CrVO4 (Pnc2); r2SCAN+U; cell volume per atom: 9.8 Å³/atom; vs expt.: CrVO4 (Cmcm): volume = 11.38 Å³/atom (diffraction)
GdCrO3 (Imma); r2SCAN+U; cell volume per atom: 11.2 Å³/atom; vs expt.: GdCrO3 (Pnma): volume = 11.13 Å³/atom (diffraction)
KLi2Sb (Fm-3m, No. 225); r²SCAN; cell volume per atom: 23.3 Å³/atom
Ba(OH)F·H2O (Pmm2, No. 25); r2SCAN+rVV10; cell volume per atom: 9.9 Å³/atom
Hf2TiO6 (C2/c, No. 15); GGA-PBE; cell volume per atom: 11.1 Å³/atom
Yb2AuSb (Fm-3m, No. 225), no spin; GGA-PBE; cell volume per atom: 25.7 Å³/atom
CsEuGeS4 (P2_1, No. 4); r2SCAN+rVV10; cell volume per atom: 28.1 Å³/atom
Pb2HgCl6 (P-62m, No. 189); r2SCAN+rVV10; cell volume per atom: 23.5 Å³/atom
Ba2CaPoO6 (P1, No. 1); r2SCANh; cell volume per atom: 15.9 Å³/atom
NbWO3Br5 (P1, No. 1); vdW-DF3-opt2; cell volume per atom: 25.3 Å³/atom
Pb2CdF6 (P-62m, No. 189); r²SCAN; cell volume per atom: 14.1 Å³/atom
(SCl2)(SCl3)2(SO4) (C2, No. 5); PBE+D3; cell volume per atom: 24.2 Å³/atom
Li7O2N (R3m, No. 160); HSE; cell volume per atom: 8.3 Å³/atom
Ta2Co (Pnma, No. 62); GGA-PBE; cell volume per atom: 15.7 Å³/atom; vs expt.: Ta2Co (I4/mcm): volume = 15.49 Å³/atom (diffraction)
Cs3PdSb (Cmcm, No. 63); r²SCAN; cell volume per atom: 45.8 Å³/atom
RbAuS (Cmcm); rev-vdW-DF2; cell volume per atom: 29.6 Å³/atom; vs expt.: volume = 29.63 Å³/atom (diffraction)
CsTaSe3 (P6_3/mmc, No. 194); HSEsol; cell volume per atom: 29.6 Å³/atom
CuVO4 (Imma, No. 74); r2SCAN+U; cell volume per atom: 10.9 Å³/atom
Ca2ScSi2 (P4/mbm); r²SCAN; cell volume per atom: 23.9 Å³/atom
EuCdSbH (P4/nmm, No. 129); r²SCAN; cell volume per atom: 21.9 Å³/atom
Mg2Al2O5 (P2_1, No. 4); r²SCAN; cell volume per atom: 12.4 Å³/atom
Ag2Ba2Se3 (R-3m, No. 166); GGA-PBE; cell volume per atom: 29.5 Å³/atom
Ti2Ta5Ga3C4 (Pmma, No. 51); GGA-PBEsol; cell volume per atom: 13.4 Å³/atom
LiLaSi2S6 (P1); r²SCAN; cell volume per atom: 22.8 Å³/atom